Calculated properties

compound & space group & case & theory & remark & result & lab value \\
\hline
1T-TaSe2 & P-3m1 & biaxially strained by -3% in the (0001) plane, cell otherwise fixed & PBE+D3(BJ) & - & density of states within about 0.2 eV of the Fermi level 0.439 states/eV per atom; mean Fermi velocity 6.607 10⁵ m/s; energy relative to the unstrained cell 22.31 meV/atom; mean in-plane stress, positive in tension -6.152 GPa & - \\
brownmillerite-type Sr2Fe2O5 & Ima2 & ISPIN = 1 & DFT (PBEsol) & - & volume 12 Å³ per atom & Sr2Fe2O5 (Ima2): volume 13.57 Å³/atom (diffraction) \\
HfVTe4 & - & 2D slab & DFT (PBE) & - & density of states within about 0.2 eV of the Fermi level 0.763 states/eV per atom; largest spin moment on one atom 0.001 μB; spin polarisation near the Fermi level 55.48 % & - \\
monoclinic Cs4P3Br3 & Cm & - & DFT (PBE) & - & volume 53 Å³ per atom & - \\
monoclinic Hf2TiNiSi8 & Pm & (001)-plane biaxial strain: +4.5% & DFT (PBE) & - & density of states within about 0.4 eV of the Fermi level 0.332 states/eV per atom & - \\
In6Te3Se2S & Cm & +1.12% shear strain between [010] and [001] & PBE+D3(BJ) & - & mean distance to the nearest neighbour 2.716 Å; shortest distance from In to its first shell of neighbours 2.587 Å; longest distance from In to its first shell of neighbours 2.822 Å & - \\
hexagonal CrN & P6_3/mmc & constrained to the MoN lattice & r2SCAN meta-GGA & doubtful & density of states within about 0.2 eV of the Fermi level 0.910 states/eV per atom & - \\
cubic TaW3 & Fm-3m & - & r2SCAN meta-GGA & - & volume 16 Å³ per atom & - \\
orthorhombic CsMnZrF7 & Cmcm & - & r2SCAN meta-GGA & - & largest spin moment on one atom 4.650 μB & - \\
tetragonal LaMnPS & P4/nmm & at 4 GPa & DFT (PBEsol) & - & theoretical band gap 0.0 eV & - \\
Pb2WMoO8 & I-4 & -1.5% biaxial strain in the (100) plane & PET-OMat-S (machine-learned potential) & - & energy relative to the unstrained cell 1.632 meV/atom; mean in-plane stress, positive in tension -1.134 GPa & - \\
tetragonal LaZnPO & P4/nmm & (100)-plane biaxial strain: +0.5% & PET-OMAD-S (machine-learned potential) & - & lowest optical phonon at the zone centre (negative if imaginary) 24.14 cm⁻¹ & - \\